DFT results

According to r2SCAN+rVV10, orthorhombic PtK2Sb2 in No. 65 has a magnetic moment per atom of 0.00 μB per atom.
According to r2SCAN, orthorhombic CoSc3Sb2(013) surface in No. 62 has an electron work function of 3.74 eV.
According to r2SCAN+rVV10, BaHf2SnSe2S4 in Pmn21 has a volume of 24.3 Å3/atom.
At the the study of a defect (r2SCAN, along one configuration coordinate) level, an As-for-Se substitution (AsSe) in orthorhombic BeZnSe2 in No. 33 shows a RT width of the acceptor PL band of 0.35 eV and a Huang-Rhys factor of the defect of 9.9.
At the HSE06 level, RbLiO in Cmce shows a volume of 16.6 Å3/atom. Measurements on RbLiO (Pnma) find a volume of 17.11 Å³/atom (diffraction).
According to HSE06, monoclinic B4O3N2 in No. 8 has a calculated direct gap Eg^dir of 5.53 eV.
According to r2SCAN, D019 SnFe3 has a highest magnetic moment on any atom of 2.78 μ_B, a magnetic polarization J of 1.64 T, an unsigned degree of spin polarisation at EF of 32 % and an energetic preference for ferromagnetism over the lowest-lying alternative ordering of 49 meV per magnetic atom. As measured, it has an ordered moment of 2.2 μB (for Fe, saturation magnetisation) and a saturation magnetisation of 1.48 T (300 K).
At the r2SCAN0 level, monoclinic Zr3BiCa23RbO32 in No. 8 shows a magnetic moment per atom of 0.00 μB per atom.
According to r2SCAN, V14Si5O24 in P-3m1 (remark: the magnetic order is undecided) has a highest magnetic moment on any atom of 2.12 μ_B and a magnetic polarization J of 0.00 T.
At the r2SCAN level, monoclinic ordered Ba0.5Sr4Ca0.5Si2Se4 in No. 11 shows a calculated band-gap energy of 1.34 eV.
According to r2SCAN+rVV10, monoclinic SnMgLa2O6 in No. 14 has a ΔEf of -3.16 eV/atom.
At the r2SCAN level, orthorhombic MnSmSi2(150) surface in No. 63 shows a surface energy σ of 1.18 J m⁻².
At the r2SCAN+rVV10 level, monoclinic HfLi2Te3(131) surface in No. 12 shows a surface energy σ of 0.44 J m⁻².
According to RPBE, monoclinic IrNi3O8(10-1) surface in No. 10 (slab: large) has a ΔE_OH* (RPBE) of 1.67 eV, a ΔE_OOH* (RPBE) of 4.50 eV and an E_ads(OH) − E_ads(OOH) (RPBE) of -2.83 eV.
According to r2SCAN+rVV10, the (311) surface of Ag3NbS4 in P-43m (remark: may be polar) has a surface energy σ of 0.59 J m⁻².
According to r2SCAN, hexagonal GaCo3Sc2 in No. 194 has a B0 of 122 GPa.
At the PBEsol level, the (001) facet of orthorhombic hafnium monosilicide (HfSi) in No. 63 shows a surface energy σ of 2.09 J m⁻².
According to r2SCAN+rVV10, tetragonal InZn2LiTe4 in No. 121 has a B0 of 39 GPa.
At the r2SCAN level, tetragonal Ir2OsTi2Ge2 in No. 122 shows a B0 of 222 GPa.
According to RPBE, tetragonal AlGa2Mn5(114) surface in No. 139 has an E_ads(H) from RPBE of -0.61 eV, an E_ads(N) from RPBE of -0.89 eV and a hydrogen adsorption energy minus nitrogen adsorption energy calculated with the RPBE functional of 0.28 eV.
At the r2SCAN level, the (0001) surface of Ti5Nb4Pt6B18 in P-3m1 shows a surface energy σ of 0.80 J m⁻².
At the r2SCAN level, cubic Rh2In2O7 in No. 227 shows an elastic shear modulus of 78 GPa and a Young's modulus of 209 GPa.
According to r2SCAN+rVV10, cubic Ta2Sn2O7 in No. 227 has a magnetic moment per atom of 0.00 μB per atom.
According to r2SCAN+rVV10, Ca2BiBr in I41/amd has a volumetric mass density of 4.84 g/cm^3, an energy relative to competing phases of 37 meV atom⁻¹ and a cohesive energy per atom of 3.64 eV/atom.